Simulation summary

Within PBEsol, SiGa (space group F-43m) is found to have a N(E) within ~0.2 eV of EF of 0.572 states/eV per atom, an average Fermi velocity of 7.787 10⁵ m/s and a ΔE (vs. I-4m2 phase) of 114.6 meV per atom.
NbWSi4 (space group Amm2) was studied in vdW-DF-cx, where its N(E) within ~0.2 eV of EF equals 0.586 states/eV per atom.
Within WC, a two-dimensional crystal of Nb2SeTe3 is found to have a N(E) within ~0.2 eV of EF of 0.906 states/eV per atom.
Within r²SCAN+rVV10, Sn3Ge3Si4 (space group Imm2) (remark: doubtful) is found to have a N(E) within ~0.2 eV of EF of 0.065 states/eV per atom.
Fe5Co4Pd (space group P4/mmm) (under biaxial strain of +1% in the (001) plane) was studied in PBE (remark: doubtful: the k-mesh, or the interpolation on it, may be too coarse), where its N(E) within ~0.2 eV of EF equals 0.743 states/eV per atom and its spin polarisation of the electronic states near the Fermi level equals -59.84 %.
Hf2ZrSe4Te2 (space group P3m1) was studied in r²SCAN+D3(BJ), where its N(E) within ~0.2 eV of EF equals 0.173 states/eV per atom.
Within PBE, CuWO3 (space group Pm-3m) is found to have a N(E) within ~0.2 eV of EF of 0.232 states/eV per atom.
Within PBE, Ti3CN2 (space group P-3m1) (+1.5% shear strain between [0001] and [11-20]) is found to have a N(E) within ~0.2 eV of EF of 0.394 states/eV per atom, an energy difference ΔE with respect to the unstrained lattice of 1.375 meV per atom and a shearing stress of 2.991 GPa.
Within LDA, Ti2NbTa2C5 (space group R3m) (-3% strain along the [1-100] axis, no transverse cell relaxation) is found to have a N(E) within ~0.2 eV of EF of 0.285 states/eV per atom, an energy difference ΔE with respect to the unstrained lattice of 18.83 meV per atom and a uniaxial stress (+ tensile, − compressive) of -20.19 GPa.
Within LAK, TaAl (space group P-6m2) is found to have a N(E) within ~0.2 eV of EF of 0.389 states/eV per atom and an average Fermi velocity of 6.509 10⁵ m/s.
Experimentally, Ir (Fm-3m) has a shear modulus of 214 GPa, a Young's modulus of 528 GPa (fcc, 293 K), a C11 of 600 GPa (fcc, single crystal, 298 K) and a C12 of 242 GPa (single crystal, 300 K). Within AM05, fcc Ir is found to have a N(E) within ~0.2 eV of EF of 0.882 states/eV per atom, an average Fermi velocity of 8.171 10⁵ m/s, a GH of 247.7 GPa, a Hill-averaged Young's modulus of 613.9 GPa, an elastic constant C11 of 655.9 GPa and an elastic constant C12 of 260.8 GPa.
Within PBE, MnNbAs2 (space group P-3m1) (remark: doubtful: it relaxed to a cell whose proportions differ from the given one's by over 8%) is found to have a N(E) within ~0.2 eV of EF of 0.596 states/eV per atom, an average Fermi velocity of 3.377 10⁵ m/s, a spin polarisation of the electronic states near the Fermi level of -34.86 % and a largest local spin magnetic moment μ_spin of 3.546 μB.
Within PBE, CoAgAlAs (space group Pm) (-2.25% biaxial strain in the (001) plane, other dimensions held) is found to have a N(E) within ~0.2 eV of EF of 0.541 states/eV per atom, an energy difference ΔE with respect to the unstrained lattice of 11.60 meV per atom and a mean biaxial stress (tension positive) of -5.609 GPa.
Within r2SCAN, In2AlBi3 (space group P3m1) is found to have a N(E) within ~0.2 eV of EF of 0.035 states/eV per atom, a GH of 19.10 GPa, a Hill-averaged Young's modulus of 49.13 GPa, an elastic constant C11 of 66.96 GPa, an elastic constant C12 of 25.48 GPa and an elastic constant C13 of 21.68 GPa.
Within r²SCAN+rVV10, MoReSe4 (space group P-6m2) (at 4.5 GPa) is found to have a N(E) within ~0.2 eV of EF of 0.540 states/eV per atom.
Co2CuAl3 (space group C2/m) (under biaxial strain of -3.6% in the (001) plane) was studied in PBEsol, where its N(E) within ~0.2 eV of EF equals 0.621 states/eV per atom, its spin polarisation of the electronic states near the Fermi level equals -21.91 % and its largest local spin magnetic moment μ_spin equals 0.497 μB.